Simulation summary

* ZnGa6Ge2S14 (space group C2): r2SCAN bulk modulus 43 GPa
* CuHfRuNb7O21 (space group P1): r2SCAN bulk modulus 219 GPa
* Li22Be10O21 (space group C2): r2SCAN bulk modulus 103 GPa
* La4AlN3 (space group P63/mmc): r2SCAN bulk modulus 82 GPa
* CoNi2OsRh2Pt3 (space group I4mm): r2SCAN bulk modulus 256 GPa
* Lu2Pt2O7 (space group Fd-3m): r2SCAN bulk modulus 221 GPa
* K2CuVS4 (space group Fddd): r2SCAN bulk modulus 23 GPa
* Pb3MgSe4 (space group R-3m): r2SCAN+rVV10 bulk modulus 57 GPa
* MgMoN2 (space group R3m): r2SCAN bulk modulus 260 GPa
* SrPd(SO3)2 (space group P-1): r2SCAN+rVV10 bulk modulus 39 GPa
* BiSc2O2 (space group I4/mmm): r2SCAN bulk modulus 86 GPa
* Ti2Mo3N6 (space group P63/mcm): r2SCAN bulk modulus 283 GPa
* CsZr3Ta6N12 (space group P-31m): r2SCAN bulk modulus 102 GPa
* NiPtO3 (space group R3c): r2SCAN+U bulk modulus 223 GPa
* lead-tin yellow type I (Pb2SnO4) (space group P42/mbc): r2SCAN bulk modulus 58 GPa [experiment: Pb2SnO4 (orthorhombic ambient phase, Pbam): bulk modulus 36 GPa (high-pressure powder X-ray diffraction)]
* MgIn8 (space group I4/mmm): LDA bulk modulus 50 GPa